Q: What does GFN1-xTB (tight binding) give for ordered Sn<sub>0.5</sub>Ge<sub>0.25</sub>Si<sub>0.25</sub> (space group R3m) (under 0.5 GPa) (remark: without LO-TO splitting)?
A: The highest phonon wavenumber at q = 0 (without LO–TO splitting) is 393 cm⁻¹.

Experiment gives MgO (rocksalt, Fm-3m) a highest zone-centre phonon of 396 cm⁻¹ (single crystal, 300 K, infrared spectroscopic ellipsometry).
Q: What does PBEsol give for MgO (space group P42/mnm) (remark: without LO-TO splitting)?
A: The highest phonon wavenumber at q = 0 (without LO–TO splitting) is 608 cm⁻¹.

Q: What does MACE-MPA-0 (machine-learned potential) give for GaIn<sub>2</sub>Sb<sub>3</sub> (space group Imm2) (remark: without LO-TO splitting)?
A: The highest phonon wavenumber at q = 0 (without LO–TO splitting) is 196 cm⁻¹.

As measured, unstrained GaP (F-43m) has a highest zone-centre phonon of 364.2 cm⁻¹ (far-infrared ellipsometry).
Q: What does GFN1-xTB (tight binding) give for cubic GaP (+1.5% [110]/[001] shear strain) (remark: without LO-TO splitting)?
A: The highest phonon wavenumber at q = 0 (without LO–TO splitting) is 305 cm⁻¹.

Q: What does PBEsol give for an ultrathin sheet of ordered InSe<sub>0.5</sub>S<sub>0.5</sub> (uniaxially strained in-plane by +1%, normal to a shortest lattice vector) (remark: without LO-TO splitting)?
A: The highest phonon wavenumber at q = 0 (without LO–TO splitting) is 286 cm⁻¹.

When unstrained O2Si (rutile (stishovite), P42/mnm) is measured, the highest zone-centre phonon is 967 cm⁻¹ (Raman scattering).
Task: estimate the PET-OMAD-S+D3(BJ) (machine-learned potential) result for beta-cristobalite O<sub>2</sub>Si (space group Fd-3m) (-0.5% (111) biaxial strain) (remark: without LO-TO splitting).
Answer: highest phonon wavenumber at q = 0 (without LO–TO splitting) 1200 cm⁻¹

Q: What does PBE give for Ge<sub>4</sub>SiTa<sub>3</sub> (space group P-43m) (remark: without LO-TO splitting)?
A: The highest phonon wavenumber at q = 0 (without LO–TO splitting) is 289 cm⁻¹.

In the lab, unstrained BaO3Ti (R3m) shows a highest zone-centre phonon of 522 cm⁻¹ (single crystal, Raman scattering).
Q: What does CHGNet 0.3.0+D3(BJ) (machine-learned potential) give for rhombohedral BaO<sub>3</sub>Ti (space group R3m) (ε<sub>biax</sub> = +1.6% in the (10-10) plane, all other strains zero) (remark: without LO-TO splitting)?
A: The highest phonon wavenumber at q = 0 (without LO–TO splitting) is 517 cm⁻¹.

Task: estimate the MACE-MPA-0 (machine-learned potential) result for N<sub>2</sub>VW (space group P-3m1) (remark: without LO-TO splitting).
Answer: highest phonon wavenumber at q = 0 (without LO–TO splitting) 525 cm⁻¹

Task: estimate the PBEsol result for hcp Ag (space group P6<sub>3</sub>/mmc) (-1.2% (10-10) biaxial strain) (remark: without LO-TO splitting).
Answer: highest phonon wavenumber at q = 0 (without LO–TO splitting) 187 cm⁻¹

In experiments on BiO4Sb (C2/c), the highest zone-centre phonon is 783 cm⁻¹ (powder, Raman).
Task: estimate the PET-MAD-S 1.6 (machine-learned potential) result for BiO<sub>4</sub>Sb (space group Cmmm) (remark: without LO-TO splitting).
Answer: highest phonon wavenumber at q = 0 (without LO–TO splitting) 696 cm⁻¹

Q: What does CHGNet 0.3.0 (machine-learned potential) give for ordered Sc<sub>0.75</sub>Al<sub>0.25</sub>N (space group Cmmm) (remark: without LO-TO splitting)?
A: The highest phonon wavenumber at q = 0 (without LO–TO splitting) is 618 cm⁻¹.

Task: estimate the revPBE+D3(BJ) result for Hg2SeS (space group P-4m2) (-3.6% biaxial strain in the (100) plane) (remark: without LO-TO splitting).
Answer: highest phonon wavenumber at q = 0 (without LO–TO splitting) 255 cm⁻¹

Q: What does PBE+D3(BJ) give for rock-salt LaS (remark: without LO-TO splitting)?
A: The highest phonon wavenumber at q = 0 (without LO–TO splitting) is 268 cm⁻¹.

Task: estimate the PET-OMAD-S (machine-learned potential) result for BrCs<sub>2</sub>PPb (space group Cmmm) (remark: without LO-TO splitting).
Answer: highest phonon wavenumber at q = 0 (without LO–TO splitting) 169 cm⁻¹

Task: estimate the MACE-MPA-0 (machine-learned potential) result for VWO5 (space group Pmn21) (remark: without LO-TO splitting).
Answer: highest phonon wavenumber at q = 0 (without LO–TO splitting) 821 cm⁻¹